Calculated properties

| Crystal | Space group | Case | Method | Remark | Result | experiment |
|---|---|---|---|---|---|---|
| C6H9N3S2 | P21, monoclinic | - | HSE06+D3 | - | theoretical direct gap E_g,dir 2.864 eV | - |
| C14H4S12 | P-1, triclinic | +2.4% (010) biaxial strain | HSE06+D3(BJ) | - | theoretical direct gap E_g,dir 2.090 eV; directionally averaged hole effective mass (harmonic mean) 1.774 m_e | - |
| Sc2O3 | Pbca | +1.2% biaxial strain in the (100) plane | HSE06 | - | theoretical direct gap E_g,dir 5.797 eV; E(ε) − E(0) 3.267 meV atom⁻¹; average in-plane normal stress (+ tensile, − compressive) 3.760 GPa | unstrained Sc2O3 (bixbyite, Ia-3): band gap = 6.3 eV |
| cadmium selenide (CdSe) | P42/mnm, tetragonal | +4.5% (100) biaxial strain | PBE0 | - | theoretical direct gap E_g,dir 1.858 eV | unstrained CdSe (P63mc): band gap = 1.74 eV (300 K) |
| Ge3 Pb1 Se2 Te2 | Fmm2, orthorhombic | at the lattice parameters of Sn3PbSe2Te2 | HISS | - | theoretical direct gap E_g,dir 1.096 eV; directionally averaged hole effective mass (harmonic mean) 0.254 m_e | - |
| gallium scandium indium nitride (GaScIn2N4) | I-4m2, tetragonal | - | HSE06 | - | theoretical direct gap E_g,dir 1.799 eV | - |
| Ge2 Se3 Sn2 Te1 | Amm2, orthorhombic | - | LDA | doubtful: the gap is so narrow that the bands may be crossed or inverted | theoretical direct gap E_g,dir 0.393 eV | - |
| CH7Al3O | P-1, triclinic | at the lattice parameters of CH7Ga3O | LDA | - | theoretical direct gap E_g,dir 1.983 eV | - |
| Cd1 F4 H2 | C2/m, monoclinic | - | HSE06 | - | theoretical direct gap E_g,dir 6.775 eV; directionally averaged hole effective mass (harmonic mean) 2.408 m_e | - |
| C8H6N2O2Se4 | P-1, triclinic | - | HSE06+D3(BJ) | - | theoretical direct gap E_g,dir 1.353 eV; directionally averaged hole effective mass (harmonic mean) 0.526 m_e | - |
| Hf1 O1 Se1 | P4/nmm, tetragonal | -2.25% (110) biaxial strain | HSE06 | - | theoretical direct gap E_g,dir 1.436 eV; E(ε) − E(0) 15.46 meV atom⁻¹; average in-plane normal stress (+ tensile, − compressive) -7.917 GPa | - |
| PtS | P42/mmc | -0.75% biaxial strain in the (001) plane | HSE06@PBE | - | theoretical direct gap E_g,dir 1.548 eV | unstrained PtS (P42/mmc): optical gap = 0.8 eV (298 K) |
| barium calcium zirconium oxide (BaCa5ZrO8) | Immm, orthorhombic | at the lattice parameters of BaSr5ZrO8 | HSE06 | - | theoretical direct gap E_g,dir 4.663 eV | - |
| As4 Se7 Sn1 | P-3m1, trigonal | -1.2% uniaxial strain parallel to [11-20] | rev-vdW-DF2 | - | theoretical direct gap E_g,dir 0.146 eV | - |
| magnesium cadmium zinc sulfide (MgCd3Zn2S6) | Cm, monoclinic | - | optB88-vdW | - | theoretical direct gap E_g,dir 1.662 eV | - |
| sodium niobium sulfide (NaNbS2) | P-6m2, hexagonal | - | LDA | - | theoretical direct gap E_g,dir 1.491 eV | - |
| lead cobalt niobium oxide (Pb2CoNbO6) | Fm-3m, cubic | - | rSCAN | - | theoretical direct gap E_g,dir 1.435 eV | - |
| sodium chloride (NaCl3) | R-3m, rhombohedral | - | HSE06 | - | theoretical direct gap E_g,dir 3.840 eV | - |
| In3GaAl2Sb6 | Pmm2 | - | BLYP | doubtful: the gap is so narrow that the bands may be crossed or inverted | theoretical direct gap E_g,dir 0.070 eV | - |
| C2H18CdN2O12S2 | P-1, triclinic | -0.8% (001) biaxial strain | HSE06+D3 | - | theoretical direct gap E_g,dir 6.896 eV | - |
| C3H9ClSn | P21/m, monoclinic | 2 GPa | r2SCAN+D3(BJ) | - | theoretical direct gap E_g,dir 5.340 eV | - |
| B8 MgTe | - | -1% uniaxial strain parallel to [11-20] | MS2 | - | theoretical direct gap E_g,dir 2.736 eV | unstrained MgTe (F-43m): band gap = 3.6 eV |
| lithium lanthanum oxide (LiLaO2) | P4/nmm, tetragonal | - | DD-PBE0 | - | theoretical direct gap E_g,dir 3.388 eV | - |
| Cu2 Rb2 S1 Te1 | Amm2, orthorhombic | -1.5% uniaxial strain parallel to [010] | DD-RSH-CAM | - | theoretical direct gap E_g,dir 3.468 eV | - |